Simulation summary

| Compound | Space group | System | Theory | Result | experiment |
|---|---|---|---|---|---|
| Ti2AlC MAX phase | P63/mmc | +4.5% biaxial strain in the (10-10) plane | GGA-PBEsol | V/N 15 Å^3/atom | - |
| monoclinic Cu$_{2}$SiS$_{3}$ | - | - | DD-RSH-CAM | calculated band gap 3.0 eV | band gap = 2.56 eV (powder) |